Formula	Space group	System	Theory	Remark	Result	experiment
NbW3	P4/mmm	-	DFT (PBEsol)	-	density 16.66 g/cm³; mean distance to the nearest neighbour 2.753 Å; lattice constant a 4.498 Å; lattice constant c 3.176 Å; mean distance from the W site to its 8 nearest neighbours 2.753 Å	-
tetragonal calcium disilicide	-	-	DFT (PBEsol)	-	phonon-limited resistivity at 300 K 27 μΩ cm	CaSi2 (6-layer polytype, R-3m): resistivity = 63 μΩ cm (single crystal, 295 K)
B₂NAs	P4̄m2, #115	+1% isotropic strain within the (100) plane	r2SCAN meta-GGA	-	energy relative to the unstrained cell 2.997 meV/atom; mean in-plane stress, positive in tension 5.199 GPa	-
Sr₂TeO	P4/mmm, #123	-	rSCAN	doubtful: it includes the strain energy of another functional's geometry	energy of mixing from SrO and SrTe in the Fm-3m structure 635.1 meV/atom	-
C (carbon)	R3̄m, #166	-3% isotropic strain within the (0001) plane	rev-vdW-DF2	-	volume 8 Å³/atom	unstrained C (Fd-3m): volume = 5.67 Å³/atom (293 K, diffraction)
BaPb₂P₂	P3̄m1, #164	-	DFT (PBEsol)	-	density 6.897 g/cm³; mean distance to the nearest neighbour 2.860 Å; lattice constant a 5.063 Å; lattice constant c 6.656 Å; mean distance from the Pb site to its 4 nearest neighbours 2.909 Å	-
rock-salt sodium fluoride	-	-	DFT (PBEsol)	-	volume 13 Å³/atom	volume = 12.49 Å³/atom (341 K, diffraction)
SnPbTe₂	P4/mmm, #123	-	r2SCAN meta-GGA	-	volume 33 Å³/atom	-
β-copper(I) iodide	P6₃mc, #186	-	DFT (PBEsol)	-	hole mass (harmonic mean over directions) 0.441 m_e; shear modulus (Hill average) 16.52 GPa; Young's modulus (Hill average) 44.52 GPa; elastic constant C11 71.61 GPa; elastic constant C12 39.79 GPa	CuI (F-43m): hole mass = 1.4 m_e (from emission band temperature shift, exciton-electron collision emission)
BeTe	F-43m	-	HSE06 hybrid DFT	-	calculated band gap 2.6 eV	band gap = 2.8 eV
perovskite potassium magnesium fluoride	-	-	DFT (PBEsol)	-	Poisson's ratio (Hill average) 0.235; longitudinal speed of sound in a polycrystal 6.619 km/s; transverse speed of sound in a polycrystal 3.894 km/s; elastic Debye temperature 551.5 K	Poisson's ratio = 0.233 (perovskite, single crystal, 293 K, Hill average of single-crystal constants, ultrasonic pulse), longitudinal speed of sound = 6.683 km/s (perovskite, single crystal, 298 K, Hill average of single-crystal constants, ultrasonic pulse), transverse speed of sound = 3.87 km/s (perovskite structure, polycrystal), Debye temperature = 547 K (295 K, from elastic constants, from the room-temperature average sound velocity listed by Poirier)
chalcopyrite NaPN₂	I4̄2d, #122	+1.5% isotropic strain within the (001) plane	DFT (PBEsol)	-	energy relative to the unstrained cell 3.080 meV/atom; mean in-plane stress, positive in tension 3.080 GPa	-
smithsonite (zinc carbonate)	R3̄c, #167	-	HSE06@PBE	-	calculated smallest direct gap 6.853 eV	-
InAl₃Sb₄	R3m, #160	-	DFT-LDA	-	hole mass (harmonic mean over directions) 0.142 m_e	-
NiSi2	Fm-3m	at 5 GPa	r2SCAN meta-GGA	-	electron-phonon coupling constant λ 0.255; electrons' mean free path at 300 K 15.13 nm	-
LaIr3B2	P6/mmm	-	r2SCAN meta-GGA	-	resistivity from phonons at 300 K (along c) 46.05 μΩ cm	-
ZnSiN₂ (zinc silicon nitride)	R3̄m, #166	+1.6% isotropic strain within the (0001) plane	mBJ	-	calculated band gap 3.4 eV	-
NaLi₅S₃	Imm2, #44	-	DFT (PBEsol)	-	mean electronic relative permittivity 3.868; long-wavelength refractive index (mean over directions) 1.967	-
VZr₂CN₂	I4mm, #107	at the lattice parameters of HfZr₂CN₂	DFT (PBEsol)	-	mean distance to the nearest neighbour 2.198 Å; mean distance from the V site to its 6 nearest neighbours 2.260 Å	-
brucite MgH₂O₂	-	+3% isotropic strain within the (0001) plane	PBE+D3(BJ)	-	calculated smallest direct gap 4.347 eV	-
GaBAs₂	I4̄2d, #122	-	WC	-	calculated smallest direct gap 0.908 eV	-
VNbN₂	P6̄m2, #187	-	AM05	-	density of states within about 0.2 eV of the Fermi level 0.153 states/eV per atom; mean Fermi velocity 2.429 10⁵ m/s	-
Ba₄Se₃O	Pm3̄m, #221	-	DFT (PBEsol)	-	bulk modulus 44 GPa	-
rock-salt ScS	Fm-3m	-	DFT (PBEsol)	doubtful	electron-phonon coupling constant λ 0.783	electron–phonon coupling constant = 0.61 (rocksalt, ceramic, by McMillan's formula, specific heat with McMillan formula)